Calculated properties

Calculations on a (100)-oriented surface of orthorhombic Ga<sub>2</sub>AlAs<sub>2</sub>Sb in Pmn2<sub>1</sub> (6.2 Å thick film) with LDA yield an electron affinity of 5.0 eV.
With GGA-PBE, we obtain for Sn substituting for Si in BaAl2Si2O8 in P-3 (1 in 6) a theoretical widest band gap in the vicinity of the Fermi level of 4.091 eV and a theoretical gap between the highest occupied and lowest unoccupied levels of 4.091 eV.
Calculations on a (110)-oriented surface of zinc-blende Si<sub>0.5</sub>Ge<sub>0.5</sub> (H-passivated thin film, t = 3.9 Å) with r²SCAN yield a VBM depth below vacuum of 5.1 eV.
Calculations on hexagonal Re<sub>2</sub>C in P6<sub>3</sub>/mmc with r²SCAN yield a near-Fermi-level density of states (DOS, window half-width ≈ 0.4 eV) of 0.249 states/eV per atom.
Calculations on the In<sub>Sn</sub> defect in Ti<sub>2</sub>CSn MAX phase (1 in every 8, with +1.6% equibiaxial strain parallel to (0001) in the ordered crystal's frame) with GGA-PBEsol yield a near-Fermi-level density of states (DOS, window half-width ≈ 0.4 eV) of 0.471 states/eV per atom.
With LDA, we obtain for trigonal ordered Mg<sub>0.5</sub>Zn<sub>0.5</sub>Se in P3m1 a theoretical widest band gap in the vicinity of the Fermi level of 1.319 eV and a theoretical gap between the highest occupied and lowest unoccupied levels of 1.319 eV.
With r²SCAN, we obtain for cubic Ni in Im-3m a volume per atom of 11 Å3/atom. As measured, Ni (Fm-3m) has a volume of 10.94 Å³/atom (293 K, diffraction).
With r²SCAN+D3(BJ), we obtain for a neutral Se vacancy (site 5 of 6) in Sc2Sb4Se6Te3 in P1 (30-atom cell) an average outward displacement of the defect's nearest neighbors of -0.103 Å and a largest host-atom relaxation distance of 0.964 Å.
Calculations on CdHg2Zn2Te5 in Imm2 with r²SCAN yield a formation energy per atom of -0.4 eV per atom.
Calculations on BaSnZr2O6 in Pmm2 with GGA-PBEsol yield a volume per atom of 15 Å3/atom.
With GGA-PBE, we obtain for monoclinic ordered Nb<sub>0.75</sub>Ta<sub>0.25</sub>Al<sub>2</sub> in Cm (remark: doubtful: it includes the strain energy of another functional's geometry) a formation energy per atom of -0.3 eV per atom.
With HSEsol, we obtain for 1T-SnSSe a theoretical lowest direct bandgap of 1.994 eV.
Calculations on a (010)-oriented surface of orthorhombic MgSiN<sub>2</sub> (6.5 Å thick film) with HSE06@PBE yield a VBM depth below vacuum of 6.3 eV.
Calculations on a (11-20)-oriented surface of rhombohedral InAlO<sub>3</sub> in R3c (5.2 Å thick film) with GGA-PBE yield an average nearest-neighbour interatomic distance of 1.928 Å, a film thickness measured between the outermost atomic centers of 4.379 Å and a shortest nearest-neighbor distance of 1.846 Å.
With LDA, we obtain for a sheet of IrBr3 in C2/m (2 layers) an electron affinity of 4.3 eV.
With LAK, we obtain for the Ag<sub>Cu</sub> defect in L10 AuCu in P4/mmm (doped with 25% silver) a near-Fermi-level density of states (DOS, window half-width ≈ 0.4 eV) of 0.286 states/eV per atom.